At the PBE+D3(BJ) level, RbPbBr3 (Pm-3m) (on the lattice of RbCdBr3) (remark: without LO-TO splitting) shows a highest phonon wavenumber at q = 0 (without LO–TO splitting) of 198 cm-1.
According to DFT (LDA), GaBP2 (P3m1) (remark: without LO-TO splitting) has a highest phonon wavenumber at q = 0 (without LO–TO splitting) of 722 cm-1.
At the MACE-MPA-0 (machine-learned potential) level, SiGe (Pmma, No. 51) (shear strain of +3.6% between the [010] and [100] directions) (remark: without LO-TO splitting) shows a highest phonon wavenumber at q = 0 (without LO–TO splitting) of 413 cm-1. Experiment gives Si0.5Ge0.5 (diamond-type random alloy, Fd-3m) a highest zone-centre phonon of 490 cm⁻¹ (film, 300 K, Raman scattering).
At the rev-vdW-DF2 level, fluorite-type CoSi2 (Fm-3m, No. 225) (+1.6% biaxial (001) strain at constant perpendicular cell length) (remark: without LO-TO splitting) shows a highest phonon wavenumber at q = 0 (without LO–TO splitting) of 317 cm-1.
At the DFT-PBEsol level, MgZn2O3 (R3, No. 146) (P = 5 GPa) (remark: without LO-TO splitting) shows a highest phonon wavenumber at q = 0 (without LO–TO splitting) of 588 cm-1.
According to PET-OMat-S (machine-learned potential), RbTlPtI6 (F-43m, No. 216) (remark: without LO-TO splitting) has a highest phonon wavenumber at q = 0 (without LO–TO splitting) of 174 cm-1.
According to MACE-MPA-0 (machine-learned potential), GaAlBi2 (Pmc2_1, No. 26) (remark: without LO-TO splitting) has a highest phonon wavenumber at q = 0 (without LO–TO splitting) of 248 cm-1.
According to DFT-PBEsol, a sheet of TlGaSSe (remark: without LO-TO splitting) has a highest phonon wavenumber at q = 0 (without LO–TO splitting) of 273 cm-1.
According to SevenNet-l3i5 (machine-learned potential), β-LiAl (Fd-3m) (+0.75% biaxial strain in the (001) plane) (remark: without LO-TO splitting) has a highest phonon wavenumber at q = 0 (without LO–TO splitting) of 373 cm-1.
At the SevenNet-l3i5 (machine-learned potential) level, AuIn2Sb2 (P-3m1, No. 164) (remark: without LO-TO splitting) shows a highest phonon wavenumber at q = 0 (without LO–TO splitting) of 135 cm-1.
According to SevenNet-0 (machine-learned potential), LaInPb (I41md) (remark: without LO-TO splitting) has a highest phonon wavenumber at q = 0 (without LO–TO splitting) of 142 cm-1.
According to PET-MAD-S 1.6 (machine-learned potential), CdZnS2 (R3m, No. 160) (in the unit cell of CdZnSe2) (remark: without LO-TO splitting) has a highest phonon wavenumber at q = 0 (without LO–TO splitting) of 270 cm-1.